DFT results

| compound | space group | case | theory | atomic volume [A^3/atom] | experimental value |
|---|---|---|---|---|---|
| cubic CdAgMg2 | Fm-3m | -1% uniaxial strain parallel to [111] | PET-MAD-S 1.6 (machine-learned potential) | 19 | - |
| B2 TiRu | Pm-3m | +1.2% biaxial strain in the (111) plane | MACE-MPA-0 (machine-learned potential) | 15 | unstrained TiRu (Pm-3m): volume 14.47 Å³/atom (diffraction) |
| orthorhombic NbV2TiO8 | Pmmm | under 20 GPa pressure | DFT-PBEsol | 10 | - |
| orthorhombic Os2GdB2 | Fddd | - | PBE+U | 15 | - |
| tetragonal TmNaO2 | I41/amd | (001)-plane biaxial strain: +3% | MACE-MPA-0 (machine-learned potential) | 14 | - |
| hexagonal ScAuO2 | P63/mmc | (0001)-plane biaxial strain: +1.5% | DFT-PBEsol | 14 | - |
| orthorhombic Sn2Zn3Cu | Pmm2 | (100)-plane biaxial strain: +0.5% | SevenNet-0 (machine-learned potential) | 20 | - |
| rhombohedral SnGeCO | R3m | - | DFT-PBEsol | 15 | - |